Computed values

rSCAN gives alumina (R$\bar{3}$) a volume per atom of 8.9 A^3/atom. Measurements on Al2O3 (R-3c) find a volume of 8.50 Å³/atom (diffraction).
PBEsol gives InNiCo (P3m1) (+1% biaxial strain in the (0001) plane) a volume per atom of 13.5 A^3/atom.
PBE predicts that cesium aluminate (Fd$\bar{3}$m) (+2% biaxial strain in the (001) plane) has a volume per atom of 17.7 A^3/atom. Experimentally, unstrained CsAlO2 (Fd-3m) has a volume of 16.60 Å³/atom (diffraction).
r2SCAN gives Ta$_2$CdLi$_2$O$_7$ (I4/mmm) (remark: doubtful) a directionally averaged hole effective mass (harmonic mean) of 1.952 m₀.
PET-OMAD-S (machine-learned potential) gives AlInCdO$_4$ (R3m) (-1% uniaxial strain along [0001]) a volume per atom of 12.2 A^3/atom.
PBEsol gives ZnCdSeTe (P3m1) an enthalpy of formation of -0.42 eV per atom.
PBE predicts that GaInPAs (Pmn2$_1$) has an a-axis length of 4.140 angstrom, a b-axis lattice constant of 8.269 angstrom, a c of 5.847 angstrom, a density of 4.819 g/cm³, an average nearest-neighbour interatomic distance of 2.456 angstrom and a minimum distance from As to its nearest neighbors of 2.494 angstrom.
rev-vdW-DF2 predicts that WMo3Se2Te6 (Pm) (-0.5% biaxial strain in the (001) plane) has an a-axis length of 5.985 angstrom, a b-axis lattice constant of 3.460 angstrom, a c of 13.92 angstrom, a density of 8.035 g/cm³, an average nearest-neighbour interatomic distance of 2.636 angstrom and a minimum distance from Se to its nearest neighbors of 2.541 angstrom.